First-principles data

Crystal & Symmetry & System & experimental value & Method & Result \\
\hline
PrMo2Si2C & P4/mmm, no. 123 & - & volume = 16.01 Å³/atom (295 K, diffraction) & r2SCAN & cell volume per atom 16.2 Å^3/atom \\
Sc3Cu4Ge4 & Immm, no. 71 & - & - & r2SCAN & E_f -0.62 eV per atom \\
AgVP2Se6 & P1 & - & - & r2SCAN+U+rVV10 & shear elastic modulus 16 GPa; elastic modulus 41 GPa \\
Ti12ON2 & P312, no. 149 & - & - & r2SCAN & density 4.73 g/cc; E_coh 5.54 eV per atom; total DOS at the Fermi energy 0.781 per eV per atom \\
In2WO6 & P2_12_12_1, no. 19 & - & - & HSE06 & net magnetization 0.00 μB/atom \\
Ca7GeMo8O32 & P1, no. 1 & - & - & r2SCANh & calculated energy band gap 3.58 eV \\
LaAg2Si2 & I4/mmm, no. 139 & - & - & r2SCAN & shear elastic modulus 59 GPa; elastic modulus 147 GPa \\
Pb3TiO5 & P21 & Tl on Pb's site & - & r2SCAN, against HSE06's band edges & distance of the deepest charge transition level from the closer band edge 1.02 eV; acceptor CTL w.r.t. VBM 1.02 eV; classical capture barrier height in the configuration coordinate diagram 0.73 eV; photon energy at the acceptor emission maximum 1.63 eV \\
CsB3O5 & P212121 & - & optical gap = 7.42 eV (absorption edge) & HSE06 & calculated minimum vertical gap between the valence and conduction bands 7.24 eV \\
Nb2PdSn & Fm-3m, no. 225 & - & - & r2SCAN & density 9.45 g/cc; energy relative to the most stable decomposition products 308 meV per atom; E_coh 5.08 eV per atom; total DOS at the Fermi energy 0.89 per eV per atom \\
Zr4GaC3(0001) & P6_3/mmc, no. 194 & - & - & r2SCAN & DFT-r2SCAN adsorption energy of atomic oxygen -3.64 eV \\
β-Bi2Ti4O11 & - & point defect Ca_Ti & - & the study of a defect in HSE06 (with r2SCAN's lattice and size correction) & defect acceptor charge transition level (CTL) relative to E_V from the HSE06 hybrid functional 0.97 eV; distance of the deepest charge transition level from the closer band edge, calculated with HSE06 0.97 eV \\